Calculated properties

We ran rSCAN on t-HfO2 (ε_biax = +2% in the (001) plane) and found that its volume is 11.2 Å³ per atom. When unstrained HfO2 (P21/c) is measured, the volume is 11.53 Å³/atom (diffraction). We ran DFT-PBEsol on SnPb6AlZr10 (P-31m) (uniaxially strained by +2.25% along [11-20]) and found that its volume is 22.3 Å³ per atom. When InGaAl2S6 (P-3m1) is calculated with DFT-PBEsol, the bulk modulus is 85 GPa. When Co6PtFe (P4/mmm) is calculated with EAM (force field) (remark: without LO-TO splitting), the highest zone-center phonon is 303 cm⁻¹.